PET-OMAD-S (machine-learned potential) predicts that Sn4C3Ge (P-4m2) has a compression modulus of 99 GPa. MACE-MPA-0+D3(BJ) (machine-learned potential) predicts that GaAl2B2As5 (Imm2) (-2% uniaxial strain along [100]) (remark: without LO-TO splitting) has a highest Γ-point phonon frequency of 462 cm⁻¹. rev-vdW-DF2 predicts that Ge$_{2}$SbAsS$_{5}$ (P3m1, no. 156) has a heat of formation of -0.3 eV/atom. PET-OMat-S (machine-learned potential) gives HfCu$_{3}$ (P6$_{3}$/mmc, no. 194) (remark: without LO-TO splitting) a highest Γ-point phonon frequency of 207 cm⁻¹. r2SCAN gives TiWO$_{5}$ (Amm2, no. 38) (biaxial ε$_{∥}$ = +1.2%, (010) plane) a V/N of 13 Å^3/atom. r2SCAN predicts that La4TeS3O4 (Cm) (-0.5% biaxial strain in the (100) plane) has a calculated minimum direct band gap of 1.959 eV. MACE-MPA-0 (machine-learned potential) predicts that Nb$_{2}$TiMoS$_{8}$ (Cm, no. 8) has a lowest optical phonon frequency at Γ (imaginary shown as negative) of -32.91 cm⁻¹. MEAM (force field) gives CoCu (P3m1, no. 156) (biaxially strained by +1% in the (0001) plane, cell otherwise fixed) a total energy per atom referenced to zero strain of 3.007 meV atom⁻¹ and a direction-averaged in-plane stress σ$_{ip}$ (positive for tension) of 4.051 GPa. PBE predicts that SnSiO4 (P-6m2) has a m$_{e}$* of 0.53 m0. PBEsol predicts that KTlTe (Pnma, no. 62) has a V/N of 36 Å^3/atom. PBE gives SnO (F-43m) (remark: doubtful: it includes the strain energy of another functional's geometry) an E − E(Cmc21) of 338.0 meV atom⁻¹. PBEsol gives Co3O4 (Fd-3m) (remark: doubtful) a largest single-site spin moment (m$_{max}$) of 2.177 μ_B. Measurements on it find an ordered moment of 3.26 μB (spinel, powder, for Co, 4.2 K, neutron diffraction). B3LYP gives HfZrTi$_{2}$O$_{8}$ (C222, no. 21) (biaxial ε$_{∥}$ = -0.75%, (001) plane) a calculated minimum direct band gap of 4.017 eV. GFN1-xTB (tight binding) predicts that GaN (P-6m2) has an energy difference ΔE with respect to the wurtzite phase of 588.6 meV atom⁻¹. r2SCAN gives hexagonal Ni$_{2}$In (P6$_{3}$/mmc, no. 194) (remark: doubtful) a density of states within about 0.2 eV of the Fermi energy of 0.592 states/eV per atom. r2SCAN predicts that Zn2SeTe (P3m1) has a calculated electronic band gap of 1.0 eV. Experiment gives ZnSe0.5Te0.5 (alloy, F-43m) a band gap of 2.3 eV.